First-principles data

(010)-oriented BeZnTe₂ surface [Pmc2₁, No. 26], 7.1 Å film; HSE03; theoretical smallest direct gap: 2.738 eV
(010)-oriented Pd₈AgZn₂ surface [Immm, No. 71], 10.3 Å film; TASK; E_vac − EF: 4.34 eV
(010)-oriented arsenopyrite-type iridium pernitride surface, 4.9 Å film; TPSS (remark: doubtful); E_vac − EF: 5.57 eV
CrGaSe₃ [P1̄, No. 2]; GW (G0W0 from r²SCAN); theoretical maximum bandgap in the neighbourhood of the Fermi energy: 1.858 eV; theoretical energy of the lowest unoccupied state relative to the highest occupied state: 1.858 eV
UMoC₂ [Pnma, No. 62]; DFT (PBEsol); electronic DOS in a window of about ±0.4 eV centered on the Fermi energy: 0.921 states/eV per atom
Cd₃Zn₃Se₂Te₄ [Pm, No. 6], point defect P_Se (next to 4 Cd), 1 in 4; DFT (PBEsol); theoretical maximum bandgap in the neighbourhood of the Fermi energy: 0.743 eV; theoretical energy of the lowest unoccupied state relative to the highest occupied state: 0.000 eV
(112̄0)-oriented MgBe₂Zn₂S₅ surface [R3m, No. 160], 3.7 Å film; HSE06 hybrid DFT; theoretical electronic band gap: 4.35 eV
PdSe₆I₂ [P1̄, No. 2], isolated sheet, 3 layers; HSE06+D3; theoretical smallest direct gap: 1.802 eV
TaVSn₂Se₈ [P1̄, No. 2]; HISS (remark: doubtful: it includes the strain energy of another functional's geometry); alloy formation enthalpy from the C2/m parent compounds TaSnSe₄ and VSnSe₄: -72.73 meV per atom
(100)-oriented Pt₄Cu₅Ge surface [P1̄, No. 2], 8.5 Å film; DFT-LDA; electronic DOS in a window of about ±0.2 eV centered on the Fermi energy: 0.396 states/eV per atom
MgCd2Te3 [Cc]; rMS-RPBEl; theoretical smallest direct gap: 1.566 eV
Hg₂Zn₃SeTe₄ [Cm, No. 8]; HSE06 hybrid DFT; theoretical electronic band gap: 0.54 eV
Nb₂Cu, (001)-oriented film, about 9 Å thick, with Cr for the outermost Nb; DFT (PBEsol); mean NN distance: 2.580 Å; thickness excluding van der Waals radii: 6.536 Å; substituent–host nearest-neighbor distance in the film: 2.582 Å
InGaSSe [P3m1, No. 156]; HISS; electron effective mass m*: 0.20 m0
Pd₈Cu [I4/mmm, No. 139]; DFT-LDA; electronic DOS in a window of about ±0.2 eV centered on the Fermi energy: 1.687 states/eV per atom
IrRh₂, (001)-oriented film, about 11 Å thick; DFT-LDA; electronic DOS in a window of about ±0.2 eV centered on the Fermi energy: 1.289 states/eV per atom
YZrAs [P4/nmm, No. 129]; r²SCAN-L; electronic DOS in a window of about ±0.2 eV centered on the Fermi energy: 0.869 states/eV per atom
(110)-oriented W₈Ru surface [I4/mmm, No. 139], 13.3 Å film; DFT-LDA; E_vac − EF: 5.28 eV
Nb₃Al₂C [P4₁32, No. 213], point defect As_Al, 1 in 8; r2SCAN meta-GGA; a-axis lattice constant: 7.084 Å; mean dopant–neighbour distance over the 12 closest atoms: 2.887 Å; change in average atomic volume: -0.337 %
4H-germanium, substitutional vanadium (site 2 of 2), 1 in 32; r²SCAN+rVV10 (remark: doubtful: the moment doesn't fit the electron count, so bands are partly filled on this k-mesh); total spin moment per cell: 2.556 μ_B; largest local magnetic moment (spin contribution): 2.112 μ_B
Lu₂SiO₅ (LSO) [P2₁/c, No. 14], point defect H_O (site 2 of 5), 1 in 20; DFT (PBEsol); theoretical maximum bandgap in the neighbourhood of the Fermi energy: 3.526 eV; theoretical energy of the lowest unoccupied state relative to the highest occupied state: 0.546 eV; vs expt.: undoped Lu2SiO5 (C2/c): optical gap = 6.6 eV (8 K)
(100)-oriented RuRh₈ surface [I4/mmm, No. 139], 8.0 Å film; r2SCAN meta-GGA; electronic DOS in a window of about ±0.2 eV centered on the Fermi energy: 1.332 states/eV per atom
Mg3Y4Ru2 [P2/m]; HSE06 hybrid DFT (remark: doubtful: it includes the strain energy of another functional's geometry); formation enthalpy: -0.26 eV atom⁻¹
TaRu₂In [P4/mmm, No. 123], point defect Zn_In, 1 in 8; r²SCAN+rVV10; energy of substitution: -0.23 eV
La₃ZnN [R3̄c, No. 167], point defect O_N, 1 in 6; SG4; electronic DOS in a window of about ±0.4 eV centered on the Fermi energy: 0.731 states/eV per atom
(010)-oriented AgIn₅ surface [Cmmm, No. 65], 13.1 Å film; DFT-LDA (remark: doubtful); electronic DOS in a window of about ±0.2 eV centered on the Fermi energy: 0.391 states/eV per atom
RuCoNi₂ [P6̄m2, No. 187]; MACE-MPA-0 (machine-learned potential); bulk modulus B: 222 GPa
RbBeF3 [P212121], (001) surface, 18.8 Å film; SCAN+rVV10; theoretical smallest direct gap: 7.225 eV
InS [R-3m], sheet, 4 layers; DFT-LDA; electron effective mass m*: 0.18 m0
SrMnNiAs2 [I-4m2]; DFT (PBEsol); elastic modulus C13: 57.88 GPa; elastic modulus C33: 69.20 GPa; elastic modulus C44: 37.44 GPa; largest local magnetic moment (spin contribution): 2.839 μ_B; Hill-averaged Poisson ratio: 0.311; polycrystalline longitudinal sound velocity: 4.130 km/s
Pd₂AuAgSn₄ [P2/m, No. 10], point defect Au_Pd× (next to 2 Au and 6 Sn), 32-atom cell, from the pure elements; PET-MAD-S 1.6 (machine-learned potential); defect formation energy: 0.80 eV
VW2B2 [P4/mbm], neutral W vacancy, 30-atom cell; r²SCAN+SOC; electronic DOS in a window of about ±0.4 eV centered on the Fermi energy: 0.386 states/eV per atom